crystal & symmetry & system & functional & result & observed \\
\hline
MnGe & Pm-3m & - & HSE06 & density of states N(E) averaged over approximately EF ± 0.2 eV 0.386 states/eV per atom; electron spin polarization in an energy window around EF -38.94 %; highest spin moment of any atom 4.187 μB & MnGe (B20, P213): ordered moment 1.81 μB (for Mn, neutron powder diffraction) \\
FeRhCu & P4/nmm, no. 129 & using the FeRhPd cell parameters & LDA & density of states N(E) averaged over approximately EF ± 0.2 eV 1.183 states/eV per atom; electron spin polarization in an energy window around EF -14.28 %; highest spin moment of any atom 2.535 μB; MAE (positive for easy axis) 0.018 meV/atom; magnetocrystalline anisotropy energy density (positive for an easy axis) 0.217 MJ/m³; orbital moment of the most magnetic element 0.095 μB & - \\
Ti2S3Se & Pm & - & rev-vdW-DF2 & density of states N(E) averaged over approximately EF ± 0.2 eV 0.218 states/eV per atom & - \\
NbSn2Se2S4 & C2/m & -1.5% biaxial strain in the (001) plane & r2SCAN+D3(BJ) & density of states N(E) averaged over approximately EF ± 0.2 eV 0.216 states/eV per atom; strain energy 3.103 meV/atom; average in-plane stress (tensile positive) -1.502 GPa & - \\